formula  space group  case  method  calculated band gap E_g [eV]  observed
trigonal cesium lead bismuth bromide CsPbBiBr6  P312  using the CsPbBiCl6 cell parameters  PBEsol  2.84  -
Ga7As4Sb3  R3m  -  r2SCAN  0.00  -
orthorhombic Sc4Sb2AsTe  Cmmm  using the Sc4Bi2AsTe cell parameters  HSE06  0.00  -
Ca2AuGa3  Cm  -  r2SCAN  0.00  -
trigonal H2Hg2O3  P-3m1  using the H2Cd2O3 cell parameters  r2SCAN  0.00  -
perovskite NiLaO3  R-3c  -  HISS  0.00  band gap 0 eV (a metal, no gap)
MgBe5S2Te4  P3m1  -3% uniaxial strain along [0001]  TPSSh  1.50  -
cubic strontium calcium oxide Sr3CaO4  Pm-3m  [001] axis strained by +1%, remaining dimensions unchanged  HSE06  4.82  -
tetragonal K2Ca2SbBi  P4mm  -  HISS+SOC  1.60  -
W2IrPt  Pmm2  -  OFR2  0.00  -
TiSe2  R3m  -  LDA (VWN)  0.00  TiSe2 (1T, normal (undistorted) phase, P-3m1): band gap 0.08 eV (single crystal, ARPES)
cubic magnesium yttrium nitride MgY3N  Pm-3m  -  WC  0.00  -